First-principles data

wurtzite gallium nitride [P6_3mc] by DFT-PBE (remark: without LO-TO splitting) → highest optical phonon frequency at Γ 654 cm-1 [measured: highest zone-centre phonon 692 cm⁻¹ (300 K, inelastic x-ray scattering)]
GeSe, sheet, on the lattice of SnSe by MACE-MPA-0 (machine-learned potential) (remark: without LO-TO splitting) → highest optical phonon frequency at Γ 236 cm-1
hexagonal indium monotelluride [P6_3/mmc], cell parameters taken from InSe by PET-OMAD-S+D3(BJ) (machine-learned potential) (remark: without LO-TO splitting) → highest optical phonon frequency at Γ 255 cm-1
hexagonal MoNiP2 [P6_3/mmc], uniaxial ε_[0001] = +2.4%, ε⊥ = 0 by MACE-MPA-0 (machine-learned potential) (remark: without LO-TO splitting) → highest optical phonon frequency at Γ 281 cm-1
rhombohedral Sn2KRbO3 [R-3m], (0001) biaxial strain, ε = +0.5% by SevenNet-0+D3(BJ) (machine-learned potential) (remark: without LO-TO splitting) → highest optical phonon frequency at Γ 603 cm-1
α-yttrium, uniaxially strained by +1.5% along [11-20] by PET-OMat-S (machine-learned potential) (remark: without LO-TO splitting) → highest optical phonon frequency at Γ 145 cm-1
IrCo2NiSi8 [C2/m] by GFN1-xTB (tight binding) (remark: without LO-TO splitting) → highest optical phonon frequency at Γ 373 cm-1
AlB2-type yttrium diboride, (0001) biaxial strain, ε = +2.4% by DFT-PBEsol (remark: without LO-TO splitting) → highest optical phonon frequency at Γ 588 cm-1
CsLuCuO3 [Imm2] by PET-OMat-S (machine-learned potential) (remark: without LO-TO splitting) → highest optical phonon frequency at Γ 587 cm-1
GaBP2 [R3m], -4.5% biaxial strain in the (0001) plane by PBEsol+D3 (remark: without LO-TO splitting) → highest optical phonon frequency at Γ 724 cm-1
VS2, sheet, +2% biaxial strain in its plane by DFT-PBE (remark: without LO-TO splitting) → highest optical phonon frequency at Γ 410 cm-1
rhombohedral Y2Sc3N5 [R-3m] by PET-OMat-S (machine-learned potential) (remark: without LO-TO splitting) → highest optical phonon frequency at Γ 594 cm-1